First-principles data

- HfV$_{3}$S$_{3}$Se$_{5}$ (Pm): r2SCAN (remark: doubtful: it includes the strain energy of another functional's geometry) formation energy -1.1 eV/atom
- Cu$_{3}$Ir$_{4}$Sn$_{2}$ (P-3m1), in the Cu$_{3}$Ir$_{4}$Ge$_{2}$ lattice: HSE06 DOS near E$_{F}$ (about ±0.2 eV) 0.369 states/eV per atom
- BiSI (P3m1): PET-OMat-S+D3(BJ) (machine-learned potential) mean atomic volume 32 A^3/atom; vs expt.: BiSI (Pnma): volume 29.62 Å³/atom (diffraction)
- MnCoRhSn (Pmmm): PBEsol ν$_{H}$ 0.328, polycrystalline P-wave velocity 5.311 km s⁻¹, shear sound speed (polycrystalline) 2.688 km s⁻¹, Debye temperature from elastic constants 371.6 K